Calculated properties

With HSE, we obtain for MgBe4C2HF [P63mc] a computed smallest direct band-gap energy E<sub>g</sub>,dir of 1.32 eV.

Calculations on Al2O3 [Pna21] with HSE yield a computed smallest direct band-gap energy E<sub>g</sub>,dir of 7.00 eV. In the lab, Al2O3 (R-3c) shows a band gap of 9.6 eV (XPS valence edge plus core-level electron energy loss onset).

With r2SCANh, we obtain for Mo<sub>2</sub>Si<sub>2</sub>O<sub>7</sub> [C2/m, no. 12] a computed smallest direct band-gap energy E<sub>g</sub>,dir of 3.33 eV, a calculated density of 4.68 g cm⁻³ and an energy above the lowest-energy combination of other phases of 99 meV/atom.

With HSE, we obtain for K<sub>3</sub>Ni<sub>3</sub>GeTa<sub>3</sub>O<sub>17</sub> [P3m1, no. 156] a computed smallest direct band-gap energy E<sub>g</sub>,dir of 2.34 eV.

Calculations on KBiSe2 [P63/mmc] with r2SCAN+rVV10 yield a computed smallest direct band-gap energy E<sub>g</sub>,dir of 1.74 eV. Measurements on KBiSe2 (alloy, Fm-3m) find a band gap of 0.84 eV (diffuse reflectance).

Calculations on NaBaTaTcO<sub>6</sub> [F-43m, no. 216] with HSE yield a computed smallest direct band-gap energy E<sub>g</sub>,dir of 2.08 eV, a calculated density of 7.04 g cm⁻³ and an energy above the lowest-energy combination of other phases of 20 meV/atom.

Calculations on MgF<sub>2</sub> [P-62m, no. 189] with HSE yield a computed smallest direct band-gap energy E<sub>g</sub>,dir of 8.93 eV. When MgF2 (P42/mnm) is measured, the optical gap is 11.8 eV (single crystal).

With r²SCAN, we obtain for Ca<sub>2</sub>SBr<sub>2</sub> [R-3m, no. 166] a computed smallest direct band-gap energy E<sub>g</sub>,dir of 4.65 eV.

Calculations on LaNbO<sub>3</sub> [P2<sub>1</sub>, no. 4] with r²SCAN yield a computed smallest direct band-gap energy E<sub>g</sub>,dir of 1.56 eV.

With r2SCAN+rVV10, we obtain for Sn<sub>2</sub>(PO<sub>4</sub>)F [P2<sub>1</sub>/c, no. 14] (nonmagnetic calculation) a computed smallest direct band-gap energy E<sub>g</sub>,dir of 2.64 eV.

Calculations on YMgAsSe [Pmmn, no. 59] with HSE yield a computed smallest direct band-gap energy E<sub>g</sub>,dir of 1.17 eV and a computed E<sub>g</sub>^SOC of 0.98 eV.

With r²SCAN, we obtain for SrMo<sub>2</sub>O<sub>4</sub> [P-1, no. 2] a computed smallest direct band-gap energy E<sub>g</sub>,dir of 0.42 eV.